Formula & Symmetry & Case & experimental value & Theory & Remark & Highest phonon wavenumber at q = 0 (without LO–TO splitting) [1/cm] \\
\hline
FeMn3Te4 & C2/m & - & - & MACE-MPA-0 (machine-learned potential) & without LO-TO splitting & 154 \\
PbZnSeTe & R3m, no. 160 & - & - & PBE+D3(BJ) & without LO-TO splitting & 216 \\
Sc$_{5}$GaN$_{6}$ & P4/mmm, no. 123 & lattice parameters set to Sc$_{5}$InN$_{6}$ values & - & PET-OMat-S+D3(BJ) (machine-learned potential) & without LO-TO splitting & 644 \\
Ga$_{2}$AlP$_{3}$ & I$\bar{4}$m2, no. 119 & - & - & MACE-MPA-0 (machine-learned potential) & without LO-TO splitting & 429 \\
SnSi$_{5}$ & P3m1, no. 156 & - & - & PBE & without LO-TO splitting & 483 \\
Ge$_{2}$HfZrO$_{6}$ & P4/mmm, no. 123 & - & - & SevenNet-l3i5 (machine-learned potential) & without LO-TO splitting & 794 \\
rhombohedral AuInN2 & No. 166 & - & - & PET-MAD-S 1.6 (machine-learned potential) & without LO-TO splitting & 377 \\
defect chalcopyrite ZnAl$_{2}$Se$_{4}$ & - & - & - & PET-OMat-S (machine-learned potential) & without LO-TO splitting & 360 \\
BN & - & two-dimensional structure, +1.6% equibiaxial in-plane strain & - & PBEsol & without LO-TO splitting & 1279 \\
OsFeNi6 & C2/m & - & - & MACE-MPA-0 (machine-learned potential) & without LO-TO splitting & 247 \\
AlPO$_{4}$ & I$\bar{4}$, no. 82 & (001) in-plane biaxial strain of -2.25%, no out-of-plane cell relaxation & - & r2SCAN & without LO-TO splitting & 1110 \\
BaAl2ZrO6 & R32 & - & - & PBEsol & without LO-TO splitting & 750 \\
cubic LaH$_{3}$ & - & [110] axis strained uniaxially by +1% & - & revPBE & without LO-TO splitting & 940 \\
trigonal Cs$_{3}$Sb$_{2}$Br$_{9}$ & - & [1$\bar{1}$00] axis strained uniaxially by +1% & unstrained Cs3Sb2Br9 (trigonal layered halide perovskite, P-3m1): highest zone-centre phonon 210.9 cm⁻¹ (powder, Raman scattering) & MACE-MPA-0+D3(BJ) (machine-learned potential) & without LO-TO splitting & 213 \\
Si & Ia$\bar{3}$, no. 206 & - & Si (diamond cubic, Fd-3m): highest zone-centre phonon 520 cm⁻¹ (single crystal, micro-Raman) & LDA & without LO-TO splitting & 461 \\
FeSi-type RuSi & P213 & +3% uniaxial strain along [111] & - & PET-OMat-S (machine-learned potential) & without LO-TO splitting & 432 \\
ScYN$_{2}$ & P3m1, no. 156 & - & - & PET-MAD-S 1.6 (machine-learned potential) & without LO-TO splitting & 543 \\
hcp Ni & P6$_{3}$/mmc, no. 194 & +1.6% axial strain along [1$\bar{1}$00] at fixed cross-section & - & MACE-MPA-0 (machine-learned potential) & without LO-TO splitting & 277 \\
Bi$_{2}$AlN$_{3}$ & P$\bar{3}$m1, no. 164 & under an applied pressure of 3 GPa & - & SevenNet-l3i5 (machine-learned potential) & without LO-TO splitting & 674 \\
Mg$_{2}$SnGeO$_{6}$ & R3, no. 146 & under an applied pressure of 4 GPa & - & PBEsol & without LO-TO splitting & 669 \\
Sr$_{2}$AsH & P4/mmm, no. 123 & - & - & PET-MAD-S 1.6 (machine-learned potential) & without LO-TO splitting & 822 \\
GeS & - & sheet, -1% biaxial strain in its plane & - & PBE & without LO-TO splitting & 332 \\
B11 ZrAg & P4/nmm & -1.5% biaxial strain in the (100) plane & - & r2SCAN & without LO-TO splitting & 215 \\
La$_{2}$ScAlO$_{6}$ & P2$_{1}$/c, no. 14 & - & - & PBEsol & without LO-TO splitting & 704 \\
spinel CdCr2S4 & Fd-3m & +1% biaxial strain in the (001) plane, other dimensions held & unstrained CdCr2S4 (cubic spinel, Fd-3m): highest zone-centre phonon 396 cm⁻¹ (single crystal, Raman scattering) & PET-OMat-S (machine-learned potential) & without LO-TO splitting & 360 \\
NiAs-type MnSe & P63/mmc & +1% uniaxial strain along [1-100] & - & PBE & without LO-TO splitting & 194 \\
zincblende Si$_{0.5}$Ge$_{0.5}$ & - & - & Si0.5Ge0.5 (diamond-type random alloy, Fd-3m): highest zone-centre phonon 490 cm⁻¹ (film, 300 K, Raman scattering) & r2SCAN & without LO-TO splitting & 415 \\
Hg$_{3}$SSe$_{2}$ & I$\bar{4}$m2, no. 119 & - & - & SevenNet-0 (machine-learned potential) & without LO-TO splitting & 211 \\
monoclinic Al8Cu2PtRu & No. 5 & - & - & SevenNet-l3i5 (machine-learned potential) & without LO-TO splitting & 352 \\
CSi$_{3}$ & P3m1, no. 156 & - & - & GFN1-xTB (tight binding) & without LO-TO splitting & 631 \\
NbMoN2 & P-3m1 & - & - & PET-OMAD-S (machine-learned potential) & without LO-TO splitting & 587 \\
InAs & - & (110) in-plane biaxial strain of +2.25%, no out-of-plane cell relaxation & unstrained InAs (F-43m): highest zone-centre phonon 221.8 cm⁻¹ (polycrystal, 295 K, micro-Raman) & GFN1-xTB (tight binding) & without LO-TO splitting & 212 \\